Computed values

monoclinic Ga3AlP3As (Cm), -1.5% uniaxial strain along [010] by MACE-MPA-0 (machine-learned potential) => cell volume per atom 21.4 Å^3/atom
hexagonal ZnAg3 (P63/mmc) by GGA-PBEsol => cell volume per atom 15.9 Å^3/atom
HfNbVSi6 (P2) by rev-vdW-DF2 => cell volume per atom 14.6 Å^3/atom
cubic SrB6 (Pm-3m) by PBE+D3(BJ) => cell volume per atom 10.3 Å^3/atom
ZnS (P3m1), +0.8% uniaxial strain along [1-100] by PET-OMat-S (machine-learned potential) => cell volume per atom 20.3 Å^3/atom; vs lab value: unstrained ZnS (4-layer polytype, P63mc): volume 19.81 Å³/atom (diffraction)
rhombohedral HgCdSSe (R3m) by GGA-PBEsol => cell volume per atom 26.9 Å^3/atom
monoclinic Pb3ZrHfSnO9 (Pm), +0.5% uniaxial strain along [100] by PET-OMat-S (machine-learned potential) => cell volume per atom 14.7 Å^3/atom
trigonal Ir4CoAl3 (P3m1) by GGA-PBEsol => cell volume per atom 13.5 Å^3/atom
hexagonal WSi2 (P6222) by LDA => cell volume per atom 13.2 Å^3/atom; vs lab value: WSi2 (I4/mmm): volume 13.48 Å³/atom (diffraction)
HfNbP2 (P-6m2), +1.5% uniaxial strain along [1-100] by GGA-PBEsol => cell volume per atom 16.8 Å^3/atom
tetragonal CdNi2O4 (I41/amd) by PBE+U => cell volume per atom 11.5 Å^3/atom
orthorhombic ordered W0.6Mo0.4 (Fmmm), -2% biaxial strain in the (001) plane by PET-OMat-S (machine-learned potential) => cell volume per atom 15.7 Å^3/atom
orthorhombic Tl3NbS2Se2 (Fmm2), -2.4% biaxial strain in the (001) plane by GGA-PBEsol => cell volume per atom 27.4 Å^3/atom
hexagonal Na3Sb (P63/mmc) by rSCAN => cell volume per atom 29.1 Å^3/atom; vs lab value: volume 29.48 Å³/atom (diffraction)
Ca2AuAlO4 (P4/mmm) by MACE-MPA-0 (machine-learned potential) => cell volume per atom 13.0 Å^3/atom
monoclinic HfCoNi2Si4 (Pm), +2% uniaxial strain along [100] by MACE-MPA-0 (machine-learned potential) => cell volume per atom 13.3 Å^3/atom
cubic ZrO2, at 4 GPa by r²SCAN => cell volume per atom 10.8 Å^3/atom; vs lab value: ZrO2 (Fm-3m) at ambient pressure: volume 11.34 Å³/atom (diffraction)
Te (Pm-3m) by r²SCAN => cell volume per atom 32.1 Å^3/atom; vs lab value: Te (P3121): volume 34.00 Å³/atom (diffraction)
ScAl3B2N6 (P3m1), at 4 GPa by SevenNet-l3i5 (machine-learned potential) => cell volume per atom 9.5 Å^3/atom
orthorhombic CoPdNiSi6 (Imm2), -0.8% uniaxial strain along [010] by r²SCAN => cell volume per atom 13.6 Å^3/atom
orthorhombic Mg2Zn3SeTe4 (Imm2) by PET-MAD-S 1.6 (machine-learned potential) => cell volume per atom 29.1 Å^3/atom
orthorhombic ordered Sc0.75In0.25N (Cmmm) by GGA-PBEsol => cell volume per atom 11.5 Å^3/atom
InAl2P3 (P3m1), +1% uniaxial strain along [1-100] by GGA-PBE => cell volume per atom 22.7 Å^3/atom
rhombohedral ordered Ge0.125Si0.875 (R3m), -1.5% uniaxial strain along [0001] by PET-OMat-S (machine-learned potential) => cell volume per atom 20.6 Å^3/atom